DFT results

Formula	Symmetry	Case	experiment	Theory	Remark	Calculated band gap [eV]
AuGaSTe	Cc	-	-	DSH	-	2.81
Sr2PtAuIn12	I4/mmm	-	-	HSE06	-	0.00
PdSi	C2/m	-	PdSi (B31, Pnma): band gap 0 eV (a metal, no gap)	optB88-vdW	-	0.00
PbNbS3	Pm-3m	-	PbNbS3 (tetragonal): band gap 0 eV (a metal, no gap)	HISS	-	0.00
PbAgTeF	P4/nmm	-	-	HSE06	-	1.42
TaTiSi3C5	Cm	-1% uniaxial strain along [001]	-	r²SCAN	-	0.00
SrHfPb2O6	F-43m	on the lattice of CaHfPb2O6	-	HSE06	-	4.28
AgHg2AlS4	I-42m	-	-	PBEsol	-	0.49
KLaI4	P4/mmm	-	-	LDA+SOC	-	1.68
Mg3Pt3Ga2	Immm	-	-	HSE06	-	0.00
Sc6RuS2	P-62m	-	-	WC	-	0.00
TiCu2Ga5	I4/mmm	+1% biaxial strain in the (001) plane	-	r²SCAN	-	0.00
Zr3Ta3Ir2	Pmm2	-	-	HSE06	-	0.00
C2HgN2	I-42d	-	-	rVV10	-	4.45
Cs6OSe2	P-3m1	at 0.5 GPa	-	PBEsol	-	1.98
Pb2SnZnTe4	P4/mmm	at 6 GPa	-	r²SCAN	-	0.00
Nb2GeSTe	P3m1	-	-	TASK	-	0.00
stibnite-type Bi2S3	-	-	band gap 1.3 eV (orthorhombic)	rev-vdW-DF2	-	1.21
SBr3	Cm	-	-	DD-r2SCANH	-	2.89
Hf3TaS2Te5Se	Pm	-1.5% biaxial strain in the (010) plane	-	r2SCAN+D3(BJ)	-	0.00
Cs2RuCl5Br	I4mm	-0.75% uniaxial strain along [100]	-	AM05	-	0.00
Cd6Ni	R-3	-	-	r2SCAN-L	-	0.00
Cu2CdSnS3Se	P1	-	-	PBEsol	doubtful: the gap is so narrow that the bands may be crossed or inverted	0.02
Mo3Pt5	Pmm2	-	-	r2SCAN+D3(BJ)+SOC	-	0.00
ScBi3Ru2O9	C2/m	at 15 GPa	-	HSE06	-	0.00
Ca3AsClBr2	P4/mmm	-	-	revPBE0	-	3.35
rutile-type SiO2	-	-	optical gap 8.75 eV (single crystal, 290 K, optical absorption threshold)	r2SCAN+D3(BJ)	-	6.76
Zn2HgSe2Te	Cm	on the lattice of Cd2HgSe2Te	-	HSE06	-	0.71
Pd8Sn2Bi	C2/m	+1.6% uniaxial strain along [100]	-	HSE06	-	0.00
In5AlAs2P4	P1	-	-	TPSSh	-	1.43
Nb12InAl3	Pmmm	+1.5% uniaxial strain along [010], other dimensions held	-	PBEsol	-	0.00
La3Cu3Bi4	I-43d	-	-	PBEsol0	-	1.14